Simulation summary

DD-RSH-CAM with spin-orbit coupling run on orthorhombic LaScO₃, using the r²SCAN-relaxed structure finished: computed band-gap energy = 7.19 eV [measured: band gap 6.0 eV (onset of optical conductivity)]
r²SCAN0 run on Ba2V2Te2O11 (P21/m) finished: computed band-gap energy = 5.67 eV
B3LYP run on Pd(IO₃)₂ (Pbca) finished: computed band-gap energy = 3.36 eV
PBE run on wittichenite BiCu₃S₃ finished: computed band-gap energy = 0.62 eV [measured: optical gap 1.2 eV (direct forbidden Tauc fit, optical absorption)]
PBE0 run on EuCd2P2 (P-3m1) finished: computed band-gap energy = 1.54 eV [measured: band gap 1.23 eV (4 K, infrared transmission edge)]
BLYP run on Bi₇O₅F₁₁ (C2) finished: computed band-gap energy = 3.87 eV [measured: band gap 4.05 eV (UV-vis diffuse reflectance)]
evGW0 run on Li₂ZnSnSe₄ (Pc), using the r²SCAN-relaxed structure finished: computed band-gap energy = 3.29 eV [measured: band gap 1.87 eV (monoclinic)]
optB86b-vdW run on zero-dimensional perovskite Cs₄PbBr₆ finished: computed band-gap energy = 3.81 eV [measured: optical gap 3.9 eV (Pb2+ A-band transition energy)]
BLYP run on calcite-type ZnCO₃ finished: computed band-gap energy = 3.50 eV
MS2 run on CaFeSi₂O₆ (C2/c) finished: computed band-gap energy = 2.47 eV
HSE06 run on alpha-KHF2 (I4/mcm) finished: computed band-gap energy = 9.19 eV
G₀W₀@PBE run on Rb₅Li₆B₁₁O₂₂ (C2), using the r²SCAN-relaxed structure finished: computed band-gap energy = 7.49 eV
G₀W₀@r²SCAN run on trirutile ZnSb₂O₆, using the r²SCAN-relaxed structure finished: computed band-gap energy = 3.24 eV [measured: band gap 3.35 eV (powder, UV-vis diffuse reflectance)]
revPBE+D3 run on KBaB₅O₉ (P2₁/c) finished: computed band-gap energy = 5.43 eV
B3LYP run on EuPO4 (P21/c) finished: computed band-gap energy = 2.76 eV
PBE0 run on YbVO₄ (I4₁/amd) finished: computed band-gap energy = 5.33 eV [measured: band gap 3.79 eV (optical absorption)]
HSE06+D3 run on In₄(P₂S₆)₃ (P2₁/c) finished: computed band-gap energy = 2.69 eV
GLLB-SC run on CsBi₃Se₅ (Pnma), structure from r2SCAN with the rVV10 vdW correction finished: computed band-gap energy = 1.87 eV
r²SCANh run on LaCuOTe (P4/nmm), using the r²SCAN-relaxed structure finished: computed band-gap energy = 2.15 eV [measured: band gap 2.3 eV (ZrCuSiAs type)]
CAM-B3LYP run on Y₂Mo₄O₁₅ (P2₁/c), using the r²SCAN-relaxed structure finished: computed band-gap energy = 7.96 eV [measured: optical gap 3.5 eV (roughly, from a Tauc plot for an indirect gap, at an unstated temperature, by diffuse reflectance, on a powder)]
PBEsol run on SrB6 (Pm-3m) finished: computed band-gap energy = 0.00 eV [measured: band gap 1.0 eV (cubic hexaboride (CaB6 type), 20 K, ARPES)]
r²SCAN+D3 run on otavite (CdCO3) (R-3c) finished: computed band-gap energy = 3.52 eV
PBE+D3 run on Sn2P2Se6 (P21/c) finished: computed band-gap energy = 1.07 eV [measured: band gap 1.73 eV (single crystal)]
DD-RSH-CAM with spin-orbit coupling run on ceria (CeO₂), using the r²SCAN-relaxed structure finished: computed band-gap energy = 4.93 eV [measured: band gap 3.2 eV (cubic)]